Crystal & Space group & System & Method & Computed largest gap near E$_{F}$ [eV] & Computed gap between the highest occupied and lowest unoccupied levels [eV] & observed \\
\hline
ordered PbSe$_{0.5}$Te$_{0.5}$ & R$\bar{3}$m & Ag on the Pb site, 1 in 14 & TPSS & 0.708 & 0.000 & undoped PbSe0.5Te0.5 (alloy, Fm-3m): band gap 0.3 eV (300 K, optical gap) \\
α-LiAlO$_{2}$ & R$\bar{3}$m & neutral Li vacancy, 64-atom cell & PBE & 6.205 & 0.000 & - \\
ordered CdSe$_{0.8}$Te$_{0.2}$ & Cm & - & HSE06 & 0.819 & 0.819 & CdSe0.8Te0.2 (alloy, P63mc): band gap 1.56 eV (film, optical absorption) \\
NaNbO3 & R3c & P substituting for O, 1 in 18 & HSE06+D3(BJ) & 0.801 & 0.000 & undoped NaNbO3 (Pbcm): band gap 3.26 eV \\